First-principles data

cubic trihafnium tetranitride, -2.4% uniaxial strain parallel to [111]; HSE; computed energy gap: 1.95 eV [experiment: unstrained Hf3N4 (cubic Th3P4 type, I-43d): band gap 1.8 eV (nearly direct; spectroscopy combined with theory, soft X-ray spectroscopy)]
orthorhombic CaRuCuSi2 (No. 22), I-4m2 atomic arrangement; r2SCAN+SOC; mean density of states in a window of roughly ±0.4 eV centred on EF: 0.512 states/eV per atom
hcp Ru (P63/mmc); r²SCAN; mean density of states in a window of roughly ±0.2 eV centred on EF: 0.762 states/eV per atom; mean Fermi speed: 7.166 10⁵ m/s
cubic KB6 (potassium hexaboride) (No. 221); PET-OMAD-S (machine-learned potential); longitudinal acoustic velocity (polycrystalline average): 10.38 km s⁻¹; polycrystalline shear wave velocity: 6.538 km s⁻¹; θD^el: 975.6 K
Ru2CoPt4Al (P4/mmm); PET-OMat-S (machine-learned potential) (remark: not the ground state); average volume per atom: 14.4 A^3/atom
AgAsF4 (Pmn21); r²SCAN (remark: doubtful: it includes the strain energy of another functional's geometry); formation enthalpy: -1.74 eV/atom
rhombohedral KBa2O6Br (No. 148); r²SCAN; median of the energy distribution of optical transitions: 9.471 eV
In2GaP2As (Immm), at 10 GPa; GGA-PBEsol (remark: doubtful); imaginary refractive index (589 nm): 2.576
hexagonal V4C2InSn (No. 187); HSE (remark: without LO-TO splitting); highest phonon wavenumber at q = 0 (without LO–TO splitting): 673 cm^-1
Pd4Cu5 (I4/mmm); GGA-PBEsol; lattice parameter a: 7.998 Å; c lattice constant: 3.635 Å; density: 10.62 g/cm3; mean nearest-neighbour distance: 2.592 Å
tetragonal NaCd2InSe4 (No. 121); PET-OMAD-S+D3(BJ) (machine-learned potential) (remark: without LO-TO splitting); highest phonon wavenumber at q = 0 (without LO–TO splitting): 224 cm^-1
cubic TiIrCoPt (No. 216); PBEsol+DMFT; long-time d-shell moment in the paramagnet (maximum over sites): 1.023 μB; largest equal-time local magnetic moment of any d shell: 1.671 μB; QP mass enhancement: 1.855
rhombohedral MgV3Fe8 (No. 160); MACE-MPA-0 (machine-learned potential); softest optical mode frequency at q = 0 (negative if unstable): 74.91 cm^-1
rhombohedral TaW6Al (No. 166); EAM (force field); B0: 245 GPa
trigonal Na2TeF6 (No. 162), ordering with P-31m symmetry, 67% of pairs unlike; HSE; median of the energy distribution of optical transitions: 9.910 eV
MnCoB2 (Pmc21), at 2 GPa; r²SCAN; mean density of states in a window of roughly ±0.2 eV centred on EF: 0.397 states/eV per atom; electron spin polarization in an energy window around EF: -50.19 %; maximum local spin moment: 2.245 μB; atomic orbital magnetic moment (most magnetic element): 0.013 μB
HfMn2Ga5 (I4/mmm), no spin; r²SCAN; mean density of states in a window of roughly ±0.4 eV centred on EF: 1.014 states/eV per atom; energy difference ΔE with respect to the ferromagnetically initialised state: 1202 meV per Mn atom
cubic CeNi (No. 221); RPA@r2SCAN (remark: doubtful: it includes the strain energy of another functional's geometry); structural energy difference relative to the Cmcm form: 109.3 meV per atom
monoclinic Ta2Nb4As3Sb3 (No. 8); PET-OMAD-S (machine-learned potential); softest optical mode frequency at q = 0 (negative if unstable): 79.81 cm^-1
tetragonal TaVIr2 (No. 107); SevenNet-l3i5 (machine-learned potential); formation enthalpy: -0.55 eV/atom
monoclinic C4H8N2S2 (No. 15); LDA (remark: doubtful: it includes the strain energy of another functional's geometry); formation enthalpy: -0.10 eV/atom
tetragonal Zr2TaMn3 (No. 123), -0.8% uniaxial strain parallel to [001]; GGA-PBEsol; ⟨ε⊥⟩: 0.215 %
rhombohedral Hf3TiSe8 (No. 166); rev-vdW-DF2; mean density of states in a window of roughly ±0.4 eV centred on EF: 0.199 states/eV per atom
monoclinic BaCaIr2O8 (No. 5); r²SCAN; formation enthalpy: -1.55 eV/atom
monoclinic AuPS2 (No. 6); r2SCAN+rVV10 (remark: doubtful: it includes the strain energy of another functional's geometry); formation enthalpy: -0.21 eV/atom
orthorhombic FeCoPtAu5 (No. 25); PET-OMat-S (machine-learned potential); formation enthalpy: 0.11 eV/atom
tetragonal InN (indium mononitride) (No. 136); PET-MAD-S 1.6+D3(BJ) (machine-learned potential); average volume per atom: 16.1 A^3/atom [experiment: InN (P63mc): volume 15.39 Å³/atom (diffraction)]
orthorhombic PbSiC2 (No. 25), at 1 GPa; r2SCAN+rVV10; maximum distance from Pb to its first-shell neighbors: 2.667 Å; volumetric strain: -1.996 %
tetragonal Ta8CoPd3 (No. 123); MACE-MPA-0 (machine-learned potential); average volume per atom: 16.8 A^3/atom
tetragonal PbSn2ZnTe4 (No. 99), at 4 GPa; PET-OMAD-S (machine-learned potential); average volume per atom: 27.5 A^3/atom
rhombohedral SbNiF6 (No. 148), at 4.5 GPa; GGA-PBEsol; net magnetization: 0.16 μB per atom
Ag3CuS2 (I41/a), -1.6% biaxial strain in the (001) plane; SevenNet-0 (machine-learned potential); average volume per atom: 20.0 A^3/atom [experiment: unstrained Ag3CuS2 (I41/amd): volume 18.41 Å³/atom (diffraction)]